| Formula | Symmetry | observed | Method | Mean atomic volume [Å³/atom] |
|---|---|---|---|---|
| ScPd3Zn2 | Cmmm | - | DFT-r2SCAN | 15.0 |
| Np2 Pa1 Rb2 S6 | C2/m | - | r²SCAN+rVV10 | 30.8 |
| Mg1 Y1 Zn1 | P6₃/mmc | - | DFT-r2SCAN | 22.3 |
| La1 Li1 S3 Sr1 | Pnma | - | DFT-r2SCAN | 22.9 |
| H1 Na1 O8 P2 Zn2 | P-1 | volume = 12.90 Å³/atom (297 K, diffraction) | DFT-r2SCAN | 12.8 |
| Cs1 Gd1 Mn1 S3 | Cmcm | - | r²SCAN+rVV10 | 27.7 |
| Ba2 Bi1 O6 Pt1 | Fm-3m | - | DFT-r2SCAN | 15.0 |
| In1 Mg1 Sc2 | Pmmm | - | DFT-r2SCAN | 22.7 |
| Ba1 La1 Rh1 Sr2 | P4/mmm | - | DFT-r2SCAN | 42.7 |
| TiMnGe2 | Pbam | - | DFT-r2SCAN | 14.8 |
| BaMg2MnSe4 | Cmcm | - | r²SCAN+rVV10 | 24.4 |
| Ba1 O6 Pu1 Sc1 | P-31c | - | DFT-r2SCAN | 16.6 |